formula; symmetry; system; theory; remark; ω_max(Γ) [1/cm]; lab value
Ti3MgC; Pm-3m, no. 221; using the Ti3AlC cell parameters; GAM; without LO-TO splitting; 657; -
Y5InN6; P2/m; +0.8% biaxial strain in the (010) plane; DFT (r2SCAN); without LO-TO splitting; 573; -
Ga2SbS4; I4/m; -; MACE-MPA-0 (machine-learned potential); without LO-TO splitting; 372; -
GaIn4P2As3; Imm2, no. 44; biaxial ε_∥ = +1%, (001) plane; DFT (r2SCAN); without LO-TO splitting; 323; -
BaYTe2; P4/mmm, no. 123; -; MACE-MPA-0 (machine-learned potential); without LO-TO splitting; 155; -
PbSi5; C2/m; -1.2% biaxial strain in the (001) plane; DFT (PBEsol); without LO-TO splitting; 497; -
TaNbAs4; Cm, no. 8; +3% axial strain along [001] at fixed cross-section; MACE-MPA-0 (machine-learned potential); without LO-TO splitting; 245; -
MgNi2In; P4/mmm, no. 123; -; PET-OMat-S (machine-learned potential); without LO-TO splitting; 290; -
GeTa2C2Sn; I-4m2, no. 119; -; PET-OMat-S (machine-learned potential); without LO-TO splitting; 625; -
SrCu2SiSe4; I-42m, no. 121; -; DFT (PBEsol); without LO-TO splitting; 409; -
BeCd2S2Se; Imm2; -; PET-MAD-S 1.6 (machine-learned potential); without LO-TO splitting; 519; -
NaAgCdGeSe4; I-4, no. 82; +1% axial strain along [100] at fixed cross-section; PET-MAD-S 1.6 (machine-learned potential); without LO-TO splitting; 262; -
RbKZnO2; I4mm, no. 107; -; DFT (LDA); without LO-TO splitting; 773; -
Ti3N4; R-3m, no. 166; -; DFT (LDA); without LO-TO splitting; 729; -
Ga2Al2P3Sb; R3m, no. 160; -; MACE-MPA-0 (machine-learned potential); without LO-TO splitting; 435; -
Zn2Mg2SeTe3; R3m, no. 160; [11-20] axis strained uniaxially by +1%; DFT (PBEsol); without LO-TO splitting; 287; -
Ti3TaN; Pm-3m, no. 221; -; DFT (PBEsol); without LO-TO splitting; 604; -
Cs2AuBr; P4/mmm, no. 123; using the Cs2AuCl cell parameters; BEEF-vdW; without LO-TO splitting; 75; -
NbVW; P-3m1; -; DFT (PBEsol); without LO-TO splitting; 274; -
BaAuZn2Ga; Imm2; at 2 GPa; MACE-MPA-0 (machine-learned potential); without LO-TO splitting; 157; -
RuCoNiAl3; P4mm; -1% biaxial strain in the (110) plane; DFT (r2SCAN); without LO-TO splitting; 420; -
PtCu3; Pm-3m, no. 221; under biaxial strain of +2.4% in the (001) plane, other dimensions fixed; DFT (r2SCAN); without LO-TO splitting; 209; -
SrPdP; I41md, no. 109; [100] axis strained uniaxially by -0.5%; DFT (PBEsol); without LO-TO splitting; 314; -
KIF2; P63/mmc, no. 194; -; hybrid DFT (HSE06); without LO-TO splitting; 476; -
LiYPtSn; F-43m, no. 216; -; DFT (LDA); without LO-TO splitting; 336; -
TiMoSi2C4; P3m1, no. 156; at 4 gigapascals; DFT (r2SCAN); without LO-TO splitting; 794; -
B1 ZnO; -; [001] axis strained uniaxially by +1%; DFT (LDA); without LO-TO splitting; 258; unstrained ZnO (P63mc): highest zone-centre phonon 551.7 cm⁻¹ (single crystal, 10 K, inelastic neutron scattering)
Ir3PtSi4; P4/mmm, no. 123; -; DFT (PBEsol); without LO-TO splitting; 436; -
CuHg2InSe4; I-42m, no. 121; using the CuHg2GaSe4 cell parameters; DFT (PBEsol); without LO-TO splitting; 225; -
Cd4HgS5; I-4m2, no. 119; -; DFT (LDA); without LO-TO splitting; 307; -
HfZnIn2; P4/mmm; -; PET-OMAD-S (machine-learned potential); without LO-TO splitting; 173; -
Mg3BN3; P63/mmc, no. 194; biaxial ε_∥ = -0.5%, (11-20) plane; DFT (PBEsol); without LO-TO splitting; 1816; -